Simulation summary

1. ordered Hf0.5Ti0.5N in P-6m2: PBE DOS near EF (about ±0.2 eV) 0.281 states/eV per atom, mean magnitude of the group velocity on the Fermi surface 4.852 10⁵ m/s
2. Co2NiAl in P-6m2: MS2 DOS near EF (about ±0.2 eV) 0.700 states/eV per atom, mean magnitude of the group velocity on the Fermi surface 2.929 10⁵ m/s, spin polarization near EF -45.57 %, maximum site-projected spin moment 1.573 μB
3. ordered Si0.5Ge0.5 in P6_3/mmc: GFN1-xTB (tight binding) DOS near EF (about ±0.2 eV) 0.460 states/eV per atom, mean magnitude of the group velocity on the Fermi surface 6.459 10⁵ m/s, energy relative to the Pm phase 381.7 meV atom⁻¹
4. ordered Sn0.4Ge0.2Si0.4 in R3m, +2% isotropic strain within the (0001) plane: LDA DOS near EF (about ±0.2 eV) 0.028 states/eV per atom, strain energy 9.251 meV atom⁻¹, mean in-plane stress σ∥ (positive = tensile) 2.850 GPa
5. bcc Co: WC DOS near EF (about ±0.2 eV) 1.515 states/eV per atom, mean magnitude of the group velocity on the Fermi surface 3.177 10⁵ m/s, spin polarization near EF -79.99 %, maximum site-projected spin moment 1.790 μB [experiment: Co (Im-3m): ordered moment 1.7 μB (film, for Co)]
6. Zr2CN in P4/mmm, +3% biaxial strain in the (100) plane: PBE DOS near EF (about ±0.2 eV) 0.270 states/eV per atom, mean magnitude of the group velocity on the Fermi surface 7.745 10⁵ m/s, strain energy 34.61 meV atom⁻¹, mean in-plane stress σ∥ (positive = tensile) 13.89 GPa
7. NaSrHg2 in Fm-3m: PBEsol DOS near EF (about ±0.2 eV) 0.846 states/eV per atom, mean magnitude of the group velocity on the Fermi surface 5.560 10⁵ m/s
8. HfNiSi2 in Pmma: PBE DOS near EF (about ±0.2 eV) 0.436 states/eV per atom
9. L12 MnPt3 in Pm-3m, P = 6 GPa: PBEsol DOS near EF (about ±0.2 eV) 0.796 states/eV per atom, mean magnitude of the group velocity on the Fermi surface 4.133 10⁵ m/s, spin polarization near EF 30.92 %, maximum site-projected spin moment 3.630 μB [experiment: MnPt3 (Cu3Au type, Pm-3m) at ambient pressure: ordered moment 3.6 μB (for Mn, 77 K, atomically ordered)]
10. PdPtGeSi in Pm, +0.5% isotropic strain within the (001) plane: rVV10 DOS near EF (about ±0.2 eV) 0.252 states/eV per atom
11. corundum-type Ti2O3 in R-3c: PBEsol (remark: doubtful) DOS near EF (about ±0.2 eV) 0.425 states/eV per atom
12. ZnSiN2 in Ima2: LDA (remark: doubtful) DOS near EF (about ±0.2 eV) 0.060 states/eV per atom
13. hexagonal close-packed Ti, +0.5% isotropic strain within the (0001) plane: PBE DOS near EF (about ±0.2 eV) 1.095 states/eV per atom, mean magnitude of the group velocity on the Fermi surface 2.712 10⁵ m/s, strain energy 0.473 meV atom⁻¹, mean in-plane stress σ∥ (positive = tensile) 0.935 GPa
14. SnCdTe2 in P-6m2: r2SCAN DOS near EF (about ±0.2 eV) 0.146 states/eV per atom
15. Zn5Sn in R32, constrained to the Au5Sn lattice: WC DOS near EF (about ±0.2 eV) 0.383 states/eV per atom
16. Sr2FeBiO6 in Fm-3m: r2SCAN (remark: not the ground state; doubtful) DOS near EF (about ±0.2 eV) 0.128 states/eV per atom, spin polarization near EF 36.77 %
17. Ta2Nb2WB5 in R-3m: PW91 DOS near EF (about ±0.2 eV) 0.251 states/eV per atom
18. MnCoTe2 in Pmma, -3% isotropic strain within the (001) plane: PBEsol DOS near EF (about ±0.2 eV) 0.796 states/eV per atom, spin polarization near EF -1.34 %, maximum site-projected spin moment 2.261 μB, mean in-plane stress σ∥ (positive = tensile) -5.394 GPa
19. CoNiGe2Si2 in R-3m, +3.38% [1-100]/[0001] shear strain: LDA DOS near EF (about ±0.2 eV) 0.206 states/eV per atom, strain energy 2.715 meV atom⁻¹, τ 1.943 GPa
20. Pt2STe, sheet, -0.5% uniaxial strain along a shortest lattice vector: WC DOS near EF (about ±0.2 eV) 0.556 states/eV per atom
21. Sr2CoTeO6 in I4/m: MS2 DOS near EF (about ±0.2 eV) 0.459 states/eV per atom, spin polarization near EF -99.91 %, maximum site-projected spin moment 2.521 μB [experiment: Sr2CoTeO6 (P21/c): ordered moment 2.25 μB (for Co, 4 K, neutron powder diffraction)]
22. Au2Ni3Sn2 in Cm, -1.6% axial strain in the [010] direction: r2SCAN DOS near EF (about ±0.2 eV) 0.616 states/eV per atom
23. full-Heusler Co2MnGa, +1.5% axial strain in the [110] direction: AM05 DOS near EF (about ±0.2 eV) 0.631 states/eV per atom, mean magnitude of the group velocity on the Fermi surface 1.846 10⁵ m/s, spin polarization near EF 66.38 %, maximum site-projected spin moment 2.652 μB [experiment: unstrained Co2MnGa (L21, Fm-3m): ordered moment 3 μB (for Mn)]
24. Sn2PbSi5 in Cmm2: rSCAN DOS near EF (about ±0.2 eV) 0.046 states/eV per atom
25. Nb2Se3 in P2_1/m: PBE DOS near EF (about ±0.2 eV) 0.494 states/eV per atom
26. MoPt9 in P-6m2: r2SCAN+SOC DOS near EF (about ±0.2 eV) 1.236 states/eV per atom
27. Co3Fe in Pm-3m, constrained to the Pt3Fe lattice: PW91 (remark: doubtful: the average over energy may be far from the value at the Fermi level itself, and can even change the other way) DOS near EF (about ±0.2 eV) 1.341 states/eV per atom
28. nickeline (NiAs): TPSS DOS near EF (about ±0.2 eV) 0.543 states/eV per atom, mean magnitude of the group velocity on the Fermi surface 5.944 10⁵ m/s
29. Ga-III: PBE DOS near EF (about ±0.2 eV) 0.403 states/eV per atom, mean magnitude of the group velocity on the Fermi surface 15.60 10⁵ m/s, elastic tensor component C11 56.55 GPa, elastic tensor component C12 43.01 GPa, elastic tensor component C13 49.54 GPa, elastic tensor component C33 48.79 GPa
30. HfMoSe3Te in P3m1, +3% isotropic strain within the (0001) plane: LDA DOS near EF (about ±0.2 eV) 0.335 states/eV per atom
31. SnZnSe2 in P4/mmm: rSCAN DOS near EF (about ±0.2 eV) 0.383 states/eV per atom, mean magnitude of the group velocity on the Fermi surface 5.953 10⁵ m/s
32. ordered Sn2.5Ge1.5Pb in Cm: revTPSS DOS near EF (about ±0.2 eV) 0.115 states/eV per atom